Ga4PAs3 in #38, biaxial ε_∥ = +1.5%, (001) plane; r²SCAN+rVV10; conduction-band effective mass 0.07 m₀; vs lab value: GaP0.25As0.75 (alloy, F-43m): electron mass = 0.15 m_e (5.7e+18 carriers per cm³, 300 K, n-type, reflectivity and Faraday rotation)
WTaN2 in #156, lattice parameters set to WMoN2 values; DFT (PBEsol); average nearest-neighbour interatomic distance 1.958 Å; mean distance between the tantalum site and the 4 closest atoms 2.042 Å
2H-WS2; rev-vdW-DF2; mean atomic volume 18.1 Å³ per atom; vs lab value: volume = 17.68 Å³/atom (diffraction)
TiSiO4 in #216; r²SCAN+D3(BJ)-ATM; Poisson's ratio (Voigt–Reuss–Hill average) 0.396; longitudinal sound speed in the polycrystalline material 9.147 km s⁻¹; polycrystalline shear wave velocity 3.797 km s⁻¹; θ_D from elastic constants 468.1 K